First-principles data

According to r2SCAN, Li2TiTe3 (C2/m) has a net magnetization of 0.00 μ_B/atom.
According to r2SCAN, LaDyAl4 (F-43m) has a ΔE_f of -0.54 eV/atom.
At the HSE06 level, Se2 Th1 (Amm2, no. 38) shows a theoretical direct gap E_g^dir of 0.96 eV.
At the r2SCAN level, Ra2SrBr6 (I4/mmm) shows a high-frequency dielectric constant ε_∞ of 3.07.
At the r2SCAN, for one domain at 0 K level, Ba1 H1 O3 Sc1 (Pmc2_1, no. 26) shows an abs(d_33) of 15.1 pC/N.
At the PBEsol level, hexagonal Ni3N shows a temperature coefficient of the phonon-limited resistivity at room temperature of 0.39 % per K.
According to r2SCAN, B1 K1 Na2 P2 (I4/mmm, no. 139) has a net magnetization of 0.00 μ_B/atom.
At the r2SCAN level, Cu2 S2 Tl1 (I4/mmm, no. 139) shows a width of the transparency window above the lowest plasmon of 0.58 eV, an energy width of the hyperbolic regime of 0.15 eV, a C* of 13, a lightness L* of 62, a redness (a*) of -10 and a yellowness (b*) of 8.
In the lab, Mg1 O6 Sb2 (P42/mnm) shows an optical gap of 4.05 eV (the middle of three measurements from 3.86 to 4.3 eV, at an unstated temperature). At the HSE06 level, Mg1 O6 Sb2 (P-31m, no. 162) shows a theoretical direct gap E_g^dir of 4.31 eV.
According to HSE06, Mo1 O5 Se1 (P2_1/m, no. 11) has a theoretical direct gap E_g^dir of 3.76 eV.
According to r2SCAN, Hf1 Os2 (P6_3/mmc, no. 194) has a cell volume per atom of 16.5 A^3/atom.
According to r2SCAN, Pb2 Sb1 Te1 (R-3m, no. 166) has a ΔE_f of -0.17 eV/atom.
According to DD-r2SCANH with spin-orbit coupling, F6 Hf1 Rb2 (P-3m1, no. 164) has a theoretical band gap E_g of 13.13 eV.
At the r2SCAN, averaged at 300 K level, Ce1 O3 Sr1 (Pnma, no. 62) shows a mean hole effective mass m_h* of 3.36 m_0.
At the r2SCAN level, Cr1 H3 Ti1 (P4/nmm, no. 129) shows a cell volume per atom of 7.7 A^3/atom.
At the r2SCAN level, Al1 Fe2 Si1 (Fm-3m, no. 225) (remark: the magnetic order is undecided) shows a net magnetization of 0.09 μ_B/atom.
According to PBEsol, Pt1 Tl4 (Im-3m, no. 229) has a D_calc of 12.00 g/cc and a total density of states (TDOS) at E_F of 0.52 per eV per atom.
According to r2SCAN, Lu3 Sb2 Sc1 (P-4m2, no. 115) has a room-temperature resistivity of 43.0 μΩ cm.
According to r2SCAN, Cl5 Cs1 Li3 Na1 (Amm2, no. 38) (remark: without LO-TO splitting) has a highest Γ-point phonon frequency of 404 cm⁻¹.
According to r2SCAN, La1 Ni2 P2 (I4/mmm, no. 139) (NM calculation) has a ΔE_f of -1.06 eV/atom.
According to r2SCAN, from the optical spectrum, Al4 Ca1 (I4/mmm, no. 139) (wavelength: 260, thickness: 10) has a Drude plasma frequency of 4.62 eV.
At the r2SCAN+rVV10 level, LiSCN (Pmmn) shows a static ε_r of 8.7.
As measured, LiGaSe2 (Pna21) has a density of 4.24 g/cm³ (single crystal, calculated from X-ray cell). According to r2SCAN+rVV10, chalcopyrite LiGaSe2 has a D_calc of 4.24 g/cc, an E_hull (compound itself excluded from the hull) of -75 meV/atom and a cohesive energy E_c of 3.56 eV/atom.
According to r2SCAN+rVV10, Br2 F1 Ru1 (Immm, no. 71) has a theoretical band gap E_g of 0.00 eV.